Simulation summary

Experiment gives LiYO2 (P21/c) a volume of 12.87 Å³/atom (diffraction). DFT (PBEsol) predicts that LiYO2 [R-3m, no. 166] has a mean atomic volume of 14.8 Å³/atom.

HSE06 hybrid DFT gives Sr2Bi2O7 [Imma] (-0.8% uniaxial strain along [001]) a lattice constant a of 7.783 Å, a unit-cell parameter b of 10.81 Å, a lattice constant c of 7.808 Å, a ρ_calc of 7.130 g/cm3, a ⟨dNN⟩ of 2.136 Å and a minimum first-shell coordination distance d_min of O of 2.030 Å.

LAK predicts that AuPtCa2P2 [P-6m2, no. 187] (remark: doubtful: it includes the strain energy of another functional's geometry) has an E_form of -1.06 eV atom⁻¹.

HSE06 hybrid DFT predicts that T′-La2CuO4 [I4/mmm] has a lowest q = 0 optical phonon frequency ν_opt (minus sign if imaginary) of 122.9 1/cm.

r2SCAN meta-GGA predicts that ZnHg2CdTeS3 [Amm2, no. 38] (+4.5% shear deformation between [010] and [001]) has a strain energy Es of 4.618 meV per atom and a shear stress σs of 1.246 GPa.

MACE-MPA-0+D3(BJ) (machine-learned potential) gives LiMgInO3 [Imm2] a lowest q = 0 optical phonon frequency ν_opt (minus sign if imaginary) of 164.2 1/cm.

r2SCAN meta-GGA gives Cs2SeI4 [I4/mmm, no. 139] (remark: without LO-TO splitting) a highest optical phonon frequency at Γ of 138 1/cm.

HSE06 hybrid DFT predicts that Al4BP5 [R3m, no. 160] has a computed min. direct gap of 1.961 eV.